First-principles data

r2SCAN+SOC run on Zn₄Cd₄S₅Te₃ [No. 156], point defect Zn_Te (q = 0) (next to 3 Cd and 1 Zn), 48-atom cell, from the pure elements (remark: doubtful: it includes the strain energy of another functional's geometry) finished: defect formation energy = 2.20 eV
HSE06 hybrid DFT run on A15 niobium-tin [No. 223], point defect Na_Sn, 12.5% Na finished: electronic DOS in a window of about ±0.4 eV centered on the Fermi energy = 0.875 states/eV per atom
r2SCAN+rVV10 run on ZrSiO4 [I41/amd], Be substituting for Si, 12.5% Be finished: calculated maximum gap around the Fermi energy = 4.676 eV, calculated HOMO-LUMO energy gap ΔE_HL = 0.000 eV [experimental value: undoped ZrSiO4 (I41/amd): band gap = 7.1 eV (estimate from synchrotron-excited luminescence spectra)]
DFT (PBEsol) run on PbPdYb [No. 189] finished: electronic DOS in a window of about ±0.2 eV centered on the Fermi energy = 2.599 states/eV per atom
HSE06 hybrid DFT run on Sn₅Ag₆Ca₃Si [No. 42] finished: calculated bandgap energy = 0.00 eV
PET-MAD-S 1.6 (machine-learned potential) run on ZnCd₃S₃Te [No. 8] finished: polycrystalline shear modulus in the Voigt-Reuss-Hill approximation = 17.11 GPa, aggregate Young's modulus Y (VRH) = 46.44 GPa, VRH Poisson's ratio = 0.357, longitudinal sound speed in the polycrystalline material = 3.926 km s⁻¹, isotropic aggregate V_S = 1.852 km s⁻¹, Debye temperature from elastic wave velocities = 209.3 K
MVS run on beta-arsenic telluride finished: CBM effective mass = 0.16 m_e [experimental value: As2Te3 (C2/m): electron mass = 0.36 m_e (300 K)]
HSE06 hybrid DFT run on NiFe₂B₂ [No. 127], point defect Pt_Ni, 1 in 8 (remark: doubtful: it includes the strain energy of another functional's geometry) finished: substitution energy = 0.32 eV
DFT (PBEsol) run on PtIn5 [Fmmm], Sn substituting for In (site 2 of 3), 1 in 20 finished: unit cell dimension a = 9.893 Å, b lattice parameter = 9.901 Å, c-axis length = 11.12 Å, mean distance between the dopant and its 9 nearest neighbours = 3.091 Å, relative change in mean atomic volume = 0.236 %
HSE12s run on A15 IrTi₃, point defect Mg_Ir, 12.5% Mg finished: electronic DOS in a window of about ±0.4 eV centered on the Fermi energy = 0.939 states/eV per atom
HSE06 hybrid DFT run on CoAgCuCa₂O₂S₂ [No. 119] finished: calculated bandgap energy = 0.00 eV
r2SCAN+SOC run on La₆PS₅ [No. 12] (remark: doubtful: it includes the strain energy of another functional's geometry) finished: ΔE_f = -2.38 eV/atom
HISS run on Ru₂WSi, slab model of the (110) surface, about 8 Å thick (on the ordered crystal's own axes), with Ni for the outermost Ru (remark: doubtful) finished: electronic DOS in a window of about ±0.2 eV centered on the Fermi energy = 0.368 states/eV per atom
r2SCAN+rVV10 run on MnNaK₂Cl₆ [No. 87], point defect Cs_K, 1 in 6 finished: net spin magnetisation per cell = 12 μB, largest single-site spin moment (m_max) = 3.739 μB
PET-MAD-S 1.6 (machine-learned potential) run on AuV₄AsN₂ [No. 187] finished: elastic stiffness constant C44 = 99.93 GPa, VRH Poisson's ratio = 0.329, longitudinal sound speed in the polycrystalline material = 5.589 km s⁻¹, isotropic aggregate V_S = 2.824 km s⁻¹, Debye temperature from elastic wave velocities = 412.1 K
DFT-LDA run on K3SiTe3 [C2/m], B substituting for Si, 1 in 4 finished: calculated maximum gap around the Fermi energy = 1.242 eV, calculated HOMO-LUMO energy gap ΔE_HL = 0.205 eV
rVV10 run on NbTeBr₃ [No. 13], point defect v_Br (q = 0) (site 1 of 3), 40-atom cell finished: net spin magnetisation per cell = 1 μB, largest single-site spin moment (m_max) = 0.442 μB
r2SCAN meta-GGA run on HgCd₅Se₄Te₂ [No. 8], point defect Teᵢ (q = 0), 36-atom cell, from the pure elements finished: defect formation energy = 1.79 eV
r2SCAN meta-GGA run on Heusler PbPd₂Dy finished: total magnetic moment per atom = 1.20 Bohr magnetons per atom
DFT (PBEsol) run on K4PbF6 [R-3c] finished: calculated maximum gap around the Fermi energy = 4.686 eV, calculated HOMO-LUMO energy gap ΔE_HL = 4.686 eV
r2SCAN meta-GGA run on MgBaGe [No. 198], (1 1 0) surface plane, 15.3 Å film finished: surface energy per unit area = 0.62 J m-2
r2SCAN meta-GGA run on MoScO₂ [No. 166], (10-10) surface plane, 8.7 Å film finished: average distance from each atom to its closest neighbor = 1.990 Å, extent of the slab's atomic coordinates along the surface normal = 8.191 Å, minimum interatomic distance = 1.854 Å
WC run on TaPt2Si3, (010) film, about 9 Å thick (on the ordered crystal's own axes) finished: electronic DOS in a window of about ±0.2 eV centered on the Fermi energy = 0.420 states/eV per atom
DFT (PBEsol) run on LaNa₂SbTe₃S [No. 6] finished: directionally averaged hole effective mass (harmonic mean) = 0.461 m_e, polycrystalline shear modulus in the Voigt-Reuss-Hill approximation = 15.03 GPa, aggregate Young's modulus Y (VRH) = 38.43 GPa, highest Γ-point phonon frequency of the simulation cell = 219.2 1/cm, VRH Poisson's ratio = 0.279, longitudinal sound speed in the polycrystalline material = 3.146 km s⁻¹
MS-B86bl run on Al₃Zr₂Hf₂ [No. 191] finished: electronic DOS in a window of about ±0.4 eV centered on the Fermi energy = 0.564 states/eV per atom
r2SCAN meta-GGA run on TiIrAu [C2/m], Ni substituting for Ir, 1 in 12 finished: electronic DOS in a window of about ±0.4 eV centered on the Fermi energy = 0.555 states/eV per atom
r2SCAN meta-GGA run on Co₁₂W₂NbTa [No. 25] finished: unit cell dimension a = 4.100 Å, b lattice parameter = 5.094 Å, c-axis length = 8.838 Å
DFT (PBEsol) run on alpha-germanium telluride [No. 160], point defect Mg_Ge, 1 in 16 finished: calculated maximum gap around the Fermi energy = 0.445 eV, calculated HOMO-LUMO energy gap ΔE_HL = 0.445 eV [experimental value: undoped GeTe (R3m): optical gap = 0.5 eV]
rev-vdW-DF2 run on Nb₃TaHf₂C₆ [No. 164] finished: electronic DOS in a window of about ±0.4 eV centered on the Fermi energy = 0.308 states/eV per atom
r2SCAN meta-GGA run on Sn₅O₆ [No. 14], point defect F_O (site 2 of 3), 1 in 24 finished: net spin magnetisation per cell = 0.995 μB, largest single-site spin moment (m_max) = 0.067 μB
RS-DDH run on VMg₃O₄ [No. 65] finished: calculated maximum gap around the Fermi energy = 3.576 eV, calculated HOMO-LUMO energy gap ΔE_HL = 3.576 eV, largest single-site spin moment (m_max) = 2.347 μB
PBEsol+SOC run on IrCrHf₂ [No. 123] finished: total magnetic moment per atom = 0.24 Bohr magnetons per atom